| compound | symmetry | case | functional | remark | calculated band gap [eV] | lab value |
|---|---|---|---|---|---|---|
| Mo3Fe2 | #123 | - | BLYP | - | 0.00 | - |
| ordered HfSe0.5Te0.25S1.25 | #8 | - | r²SCAN+SOC | - | 0.55 | - |
| TlIrS2 | #194 | - | HISS | - | 0.71 | - |
| C12H11Cl3CoN6 | #2 | P = 3 GPa | SCAN0 | - | 4.61 | - |
| 15R-zinc sulphide | #160 | uniaxial strain ε = +1.5% along [0001] | vdW-DF3-opt2 | - | 1.83 | unstrained ZnS (zincblende, F-43m): band gap 3.66 eV (300 K, direct) |
| CaMn2O5 | #59 | - | AM05 | - | 0.00 | - |
| Cu2ZnTiS4 | #82 | - | hybrid DFT (HSE06) | - | 1.81 | - |
| CO2 | Pnma | - | r²SCAN+D4 | - | 7.26 | - |
| Ga2B2As3Sb | #156 | +1% biaxial strain parallel to (10-10) | DFT (LDA) | - | 0.00 | - |
| La2Te2S | #166 | - | HSE06+D3 | - | 1.70 | - |
| Nb3Ir | #223 | uniaxial strain ε = +0.5% along [111] | DFT-PBEsol | - | 0.00 | unstrained Nb3Ir (Pm-3n): band gap 0 eV (a metal, no gap) |
| CuIr7 | #225 | -2% biaxial strain parallel to (001) | hybrid DFT (HSE06) | - | 0.00 | - |
| YPd2Al3 | #191 | at the lattice parameters of UPd2Al3 | hybrid DFT (HSE06) | - | 0.00 | - |
| sodium hexafluorotantalate (NaTaF6) | #132 | - | DD-r²SCANH | - | 12.09 | - |
| BaAlGeH | #156 | uniaxial strain ε = +1.5% along [0001] | GW (G₀W₀@PBE) | doubtful: the step to a band edge, which was taken from another method's bands, may not hold here | 1.13 | - |
| ordered In0.125Ga0.625Al0.25P0.25As0.75 | #42 | - | GLLB-SC | - | 1.47 | - |
| CH2N4 | #1 | - | HSE06+D3 | - | 6.78 | - |
| SrSe | Pm-3m | on the lattice of BaSe | hybrid DFT (HSE06) | - | 2.23 | unstrained SrSe (Fm-3m): band gap 3.81 eV (single crystal, optical spectra) |
| wolframite-type MgWO4 | P2/c | -0.75% uniaxial strain along [100] | PBE0@PBE | - | 5.85 | unstrained MgWO4 (wolframite, monoclinic, P2/c): band gap 4.06 eV |
| Sr2Mg2SiSn | P21/m | on the lattice of Sr2Mg2SiGe | DFT-PBEsol | - | 0.00 | - |
| MnRh2Cd4 | #123 | - | r²SCAN+SOC | - | 0.00 | - |
| La2STeH2 | #164 | uniaxial strain ε = +3% along [1-100] | DD-RSH-CAM | - | 2.56 | - |
| MnCo7 | #229 | - | hybrid DFT (HSE06) | - | 0.00 | - |
| ordered In0.25Al0.75P | #38 | -2% biaxial strain parallel to (100) | r²SCAN0 | - | 2.92 | - |